PBEsol run on rhombohedral ordered Mg0.75Zn0.25O (11-20) surface (R-3m), film 7.6 angstroms in thickness finished: valence band maximum below the vacuum level = 4.7 eV
r²SCAN+D3(BJ) run on monoclinic Al3NPSb (010) surface (Cm), film 7.3 angstroms in thickness finished: valence band maximum below the vacuum level = 5.2 eV
PBE+D3(BJ) run on trigonal Al2GaB3N3P3 (10-10) surface (P31m), film 14.3 angstroms in thickness finished: valence band maximum below the vacuum level = 5.0 eV
HSE06@PBE run on alpha-gallium oxide (0001) surface (R-3c), film 6.8 angstroms in thickness finished: valence band maximum below the vacuum level = 8.4 eV
r²SCAN run on La2Si3N4O3 (P-421m), (100) surface, 7.8 Å film finished: valence band maximum below the vacuum level = 4.0 eV
HSE06 run on γ-SnF2 (P41212), (001) surface, 12.4 Å film finished: valence band maximum below the vacuum level = 6.3 eV
PBE run on orthorhombic TiO2 (titanium dioxide) (Pnma), (001) surface plane, film 13.5 angstroms in thickness finished: valence band maximum below the vacuum level = 6.6 eV; vs observed: TiO2 (P42/mnm): ionisation energy 7.36 eV (single crystal, (001) face, photoelectron spectroscopy)
PBE run on LaBiS3 (P3m1), (11-20) surface, 6.9 Å film finished: valence band maximum below the vacuum level = 5.1 eV
LAK run on monoclinic Ge3SSeTe (010) surface (Cm), film 6.0 angstroms in thickness finished: valence band maximum below the vacuum level = 5.1 eV
WC run on strontiofluorite (strontium fluoride), (311) surface plane, film 10.4 angstroms in thickness finished: valence band maximum below the vacuum level = 6.6 eV; vs observed: SrF2 (Fm-3m): ionisation energy 10.96 eV (printed as work function, counted from valence band top)
PBE+D3 run on monoclinic SiS2 (silicon disulfide) (P21/c), two-dimensional crystal, number of layers: 1 finished: valence band maximum below the vacuum level = 6.5 eV
r²SCAN run on chalcopyrite copper gallium sulfide (110) surface, film 7.5 angstroms in thickness finished: valence band maximum below the vacuum level = 5.5 eV
PBE run on monoclinic ordered Sn0.5Ge0.5Te (010) surface (Cm), film 4.3 angstroms in thickness finished: valence band maximum below the vacuum level = 4.5 eV
revTPSS run on BiScSeTe2, neutral Te vacancy (next to 1 Bi and 2 Sc) in a sheet, 20-atom cell (remark: doubtful) finished: valence band maximum below the vacuum level = 4.9 eV
PBE+D3(BJ) run on monoclinic Sb4SeSTe4 (Pm), two-dimensional crystal, number of layers: 1 (remark: doubtful) finished: valence band maximum below the vacuum level = 5.1 eV
LDA run on Be2PI (R3m), sheet, 3 layers (remark: doubtful) finished: valence band maximum below the vacuum level = 5.3 eV
r²SCAN run on InN (indium nitride), (10-10) surface plane, film 12.2 angstroms in thickness finished: valence band maximum below the vacuum level = 5.1 eV
HSE06@PBE run on wurtzite indium phosphide (10-10) surface (P63mc), film 10.7 angstroms in thickness finished: valence band maximum below the vacuum level = 5.5 eV; vs observed: InP (phase not stated): ionisation energy 5.69 eV (photothreshold)
HSEsol run on CuPt-ordered GaP0.5As0.5 (11-20) surface (R3m), film 7.8 angstroms in thickness finished: valence band maximum below the vacuum level = 5.6 eV
HSE06 run on 9R-ZnS (R3m), (11-20) surface, 5.6 Å film finished: valence band maximum below the vacuum level = 6.8 eV; vs observed: ZnS (phase not stated): ionisation energy 7.5 eV (photothreshold)
PBEsol run on rhombohedral BaHfCCl (11-20) surface (R3m), film 7.1 angstroms in thickness finished: valence band maximum below the vacuum level = 1.8 eV
rev-vdW-DF2 run on PtS2 (P-3m1), sheet, 3 layers finished: valence band maximum below the vacuum level = 5.5 eV
PBE+D3 run on rhombohedral AsSbSe2Te (R3m), two-dimensional crystal, number of layers: 1 (remark: doubtful) finished: valence band maximum below the vacuum level = 5.4 eV
HSE06@PBE run on rhombohedral ordered Ba0.5Sr0.5F2 (11-20) surface (R-3m), film 4.3 angstroms in thickness finished: valence band maximum below the vacuum level = 8.7 eV